First-principles data

B2 RuTa, at p = 4.5 GPa | DFT (r2SCAN) | density of states within about 0.2 eV of the Fermi level 1.482 states/eV per atom | mean Fermi velocity 3.561 10⁵ m/s
tetragonal Cl₄I₂Rb₂Sn (I4/mmm) | GW (G₀W₀@r2SCAN) | calculated band gap 3.66 eV
Cu2ZnGa2S5 (Cm) | DFT (PBEsol) (remark: doubtful) | mean distance from the Ga site to its 4 nearest neighbours 2.300 Å
orthorhombic SSeTi (I2₁2₁2₁), uniaxial strain ∥ [010]: +2% | PET-MAD-S 1.6+D3(BJ) (machine-learned potential) | energy relative to the unstrained cell 0.582 meV/atom | uniaxial stress, positive in tension 0.352 GPa
monoclinic CdPd₂ (C2/m), cell parameters taken from Pd₂In | PET-OMat-S (machine-learned potential) | bulk modulus 116 GPa
tetragonal Ru₈Si (I4/mmm) | DFT (PBEsol) | lowest optical phonon at the zone centre (negative if imaginary) 131.5 cm⁻¹
trigonal Al₂GeLa₂Pb₃ (P3m1) | DFT (PBEsol) | density of states within about 0.2 eV of the Fermi level 0.551 states/eV per atom
trigonal Po (P3₂21) | hybrid DFT (HSE06) (remark: doubtful) | calculated band gap 0.65 eV; vs lab value: Po (Pm-3m): band gap 0 eV (metallic, no gap)
orthorhombic Lu₂NbO₇Y (Cmcm) | DFT (r2SCAN) (remark: doubtful) | mean electron mass 2.14 m_e
monoclinic CaCs₂Mn₂Te₄ (C2/m) | DFT (r2SCAN) | energy of formation -1.23 eV/atom
trigonal MoNb₂O₆ (P3̄1c) | r2SCAN-L | density of states within about 0.4 eV of the Fermi level 0.620 states/eV per atom
rhombohedral Al₂C₃Mo₅ (R3̄m) | PET-OMat-S (machine-learned potential) | bulk modulus 197 GPa
Pt | DFT (r2SCAN) | volume 15.3 Å³/atom; vs lab value: volume 15.08 Å³/atom (diffraction)
infinite-layer LaNiO₂ | DFT (r2SCAN) (remark: doubtful) | net moment 0.24 μB/atom
monoclinic CaFO (C2/m), +3.6% equibiaxial strain in (001), other strain components zero | hybrid DFT (HSE06) (remark: doubtful) | hole mass (harmonic mean over directions) 6.088 m_e
trigonal Cd₆S₇SeZn₂ (P3m1) | DFT (PBEsol) | onset of strong absorption (10 per μm) 2.834 eV | reflectance at 589 nm 21.75 % | refractive index at 589 nm 2.721 | extinction coefficient at 589 nm 0.248 | refractive index at 193 nm 2.404 | extinction coefficient at 193 nm 1.826